First-principles data

[revPBE+D3] nickelphosphide (Ni₃P): formation energy = -0.56 eV atom⁻¹ [experiment: formation enthalpy = -50.2 kcal/mol, or -0.544 eV/atom (298 K)]
[LDA] Ca1 O3 Sn1 (Pnma): G_iso = 85.8 GPa, isotropic Young's modulus = 220 GPa, isotropic Poisson's ratio = 0.285, elastic stiffness constant C11 = 312 GPa, elastic stiffness constant C12 = 108 GPa, elastic stiffness constant C13 = 129 GPa [experiment: shear modulus = 89.3 GPa (powder, ultrasonic interferometry)]